Simulation summary

Compound; Space group; Case; measured; Method; Remark; Result
Cu; Fm-3m; -; -; DFT-PBEsol; -; DOS near EF (about ±0.4 eV) 0.293 states/eV per atom
cubic Ti₃In intermetallic; Pm3̄m, no. 221; (111) surface, 4.7 Å film; -; HSE03; -; workfunction 4.13 eV
BaEuTi2O5; I4mm; -; -; MACE-MPA-0 (machine-learned potential); -; bulk modulus K 123 GPa
scheelite-type LuVO4; I41/a; -; LuVO4 (I41/amd): band gap 3.87 eV (luminescence excitation spectra); mBEEF; -; "calculated max. energy gap near EF 2.886 eV; calculated HOMO-LUMO gap 2.886 eV"
tetragonal scandium palladium silicide ScPd₅Si; P4/mmm, no. 123; Va_{Pd}⁰ center (12-fold site), 28-atom cell; -; DFT (r2SCAN); -; DOS near EF (about ±0.4 eV) 0.203 states/eV per atom
triclinic Ni₂Cu₁₃ intermetallic; P1̄, no. 2; (001) surface, 13.9 Å film; -; DFT (r2SCAN); -; surface energy σ 2.24 J m-2
tetragonal Ag₂Cu intermetallic; P4/nmm, no. 129; -; -; DFT (r2SCAN); -; DOS near EF (about ±0.2 eV) 0.268 states/eV per atom
orthorhombic Ta₃Mo intermetallic; Pmma, no. 51; (100) surface, 11.5 Å film; -; hybrid DFT (HSE06); doubtful: it includes the strain energy of another functional's geometry; surface energy σ 2.81 J m-2